First-principles data

compound	space group	theory	volume [Å³/atom]	experiment
C₅H₁₂N₈O₈	#82	r2SCAN+rVV10	8	volume 8.94 Å³/atom (293 K, diffraction)
Ba3Cu4Zn2	C2/m	r²SCAN	25	-